DFT results

BI3 (P63/m, No. 176), at 4 gigapascals | HSE06+D3 | length of lattice vector a 6.555 angstrom | unit-cell edge length c 6.569 angstrom | theoretical density 5.319 g/cm³ | avg. NN distance r_NN 2.093 angstrom | distance from iodine to the closest atom in its first coordination shell 2.093 angstrom | maximum first-shell I–neighbour separation r_max 2.093 angstrom [expt.: BI3 (P63/m) at ambient pressure: a = 6.991, c = 7.364 Å (diffraction), density 3.96 g/cm³ (298 K)]
C25H20BrNO3 (P1, No. 1), at 1.5 gigapascals | HISS+SOC | calculated minimum vertical band gap 4.531 eV
MgLa2GeO6 (R-3), -3% biaxial strain in the (0001) plane | PBEsol | mean in-plane stress (negative in compression) -11.26 GPa
Mn5Fe2Ni3 (P4/mmm) | LDA (VWN) | average DOS within approximately ±0.2 eV of the Fermi level 1.144 states/eV per atom | electron spin polarization in an energy window around E_F 14.69 % | largest local magnetic moment (spin contribution) 3.214 μB